First-principles data

[HSE06@PBE] Tl3SbCl6 (No. 225): theoretical lowest direct band-gap energy E_dir = 2.043 eV
[DFT (PBE)] FeCo2Pd intermetallic (No. 123): magnetization M = 1.61 μB per atom
[HSE06@PBE] lead strontium zirconium oxide (PbSrZr2O6) (No. 123): theoretical lowest direct band-gap energy E_dir = 4.499 eV
[PW91] lithium calcium germanate (No. 121), biaxially strained by -1% in the (001) plane: ΔE vs. the undeformed cell = 0.948 meV/atom, average in-plane normal stress (+ tensile, − compressive) = -1.309 GPa
[HSE06 hybrid DFT] zinc-blende gallium nitride: theoretical E_g = 2.79 eV; vs expt.: band gap 3.3 eV (zincblende, 0 K, direct)
[r2SCAN meta-GGA] cubic Ag2O (Pn-3m): elastic constant C11 = 84.64 GPa, elastic constant C12 = 83.21 GPa, elastic constant C44 = -0.97 GPa
[GFN1-xTB (tight binding)] W4S5Se3 (No. 8), uniaxially strained by -1% along [001]: orientationally averaged effective hole mass (harmonic average) = 1.292 mₑ
[rigid-ion Morse (force field)] zinc metastannate (No. 62): V/N = 11.0 Å³ per atom
[r2SCAN meta-GGA] LiPtIn2 intermetallic (No. 225): density of states within about 0.2 eV of the Fermi energy = 0.230 states/eV per atom, avg. Fermi velocity v_F = 11.89 10⁵ m/s
[PET-MAD-S 1.6 (machine-learned potential)] lithium silver fluoride (LiAgF4) (No. 14), external pressure of 5 GPa: V/N = 11.4 Å³ per atom
[GFN1-xTB (tight binding)] 2H-WSe2 (P63/mmc), +3.6% biaxial strain in the (0001) plane: lowest zone-centre optic mode frequency (negative when imaginary) = 20.32 cm⁻¹
[MACE-MPA-0+D3(BJ) (machine-learned potential)] BaTiO2S (No. 25), biaxially strained by -1.6% in the (010) plane: ΔE vs. the undeformed cell = 5.243 meV/atom, average in-plane normal stress (+ tensile, − compressive) = -3.121 GPa
[DFT (PBE)] Sb2S3, sheet, +1.6% uniaxial strain along a shortest lattice vector, other dimensions held: VBM depth below vacuum = 5.94 eV
[DFT (PBEsol)] NbRuCN (P3m1): V/N = 10.4 Å³ per atom
[DFT (PBEsol)] hafnium zirconium oxide (Hf3ZrO8) (No. 1): effective mass of electrons = 1.33 mₑ
[DFT (PBE)] Ti2HfCN2 (No. 71): longest center-to-vertex distance in the Ti coordination polyhedron = 2.218 angstrom
[PET-OMat-S (machine-learned potential)] indium aluminum nitride (In5Al3N8) (No. 156), biaxially strained by +0.8% in the (0001) plane: V/N = 14.1 Å³ per atom
[DFT (PBEsol)] hafnium zirconium titanium oxide (Hf2ZrTiO8) (No. 21), biaxially strained by +1.5% in the (001) plane: lattice parameter along the a axis = 5.640 angstrom, unit-cell edge length b = 10.50 angstrom, length of lattice vector c = 5.463 angstrom, mass per unit volume = 6.405 g/cm3, average nearest-neighbor distance = 2.006 angstrom, shortest Ti nearest-neighbour distance = 1.954 angstrom
[DFT-LDA] BAs (P-6m2): V/N = 17.4 Å³ per atom; vs expt.: BAs (F-43m): volume 13.63 Å³/atom (diffraction)
[DFT (PBE)] strontium zinc oxide (No. 156), external pressure of 0.5 GPa: lattice parameter along the a axis = 3.677 angstrom, length of lattice vector c = 5.804 angstrom, mass per unit volume = 4.521 g/cm3, average nearest-neighbor distance = 2.090 angstrom, Sr-site bond length averaged over the 4 nearest neighbours = 2.341 angstrom
[MACE-MPA-0 (machine-learned potential)] manganese iron boride (MnFe3B4) (No. 6) (remark: without LO-TO splitting): top zone-centre optical mode = 693 cm⁻¹
[GW (G0W0 from PBE)] cubic perovskite YAlO3 (Pm-3m): theoretical lowest direct band-gap energy E_dir = 5.248 eV
[LAK] B2 NiTi (No. 221): V/N = 13.9 Å³ per atom; vs expt.: NiTi (P21/m): volume 13.69 Å³/atom (diffraction)
[r²SCAN+rVV10] gold (No. 229): V/N = 17.5 Å³ per atom; vs expt.: Au (Fm-3m): volume 16.96 Å³/atom (diffraction)